{"compound": "RbLi2Bi", "space_group": "Fm-3m", "method": "DFT-LDA", "volume [Å³ per atom]": 24.6}
{"compound": "tetragonal CuAlSnSe4", "space_group": "I-4, tetragonal", "system": "-2% biaxial strain in the (001) plane", "method": "PET-OMAD-S (machine-learned potential)", "volume [Å³ per atom]": 23.7}
{"compound": "SrBi2ZrO6", "space_group": "R3", "system": "at 8 GPa", "method": "SevenNet-0 (machine-learned potential)", "volume [Å³ per atom]": 14.9}
{"compound": "Ag6Si", "space_group": "C2/m", "method": "DFT (r2SCAN)", "volume [Å³ per atom]": 16.9}
{"compound": "tetragonal W4AlC", "space_group": "I422, tetragonal", "method": "DFT (PBEsol)", "volume [Å³ per atom]": 13.3}
{"compound": "trigonal Mg2HgZn3O6", "space_group": "P3m1, trigonal", "method": "DFT (r2SCAN)", "volume [Å³ per atom]": 12.6}
{"compound": "orthorhombic Hg3Se2Te", "space_group": "Imm2, orthorhombic", "method": "DFT (r2SCAN)", "volume [Å³ per atom]": 31.5}
{"compound": "rhombohedral AlCl3", "space_group": "R-3, rhombohedral", "method": "DFT-LDA", "volume [Å³ per atom]": 20.8, "measured": "AlCl3 (C2/m): volume = 22.09 Å³/atom (diffraction)"}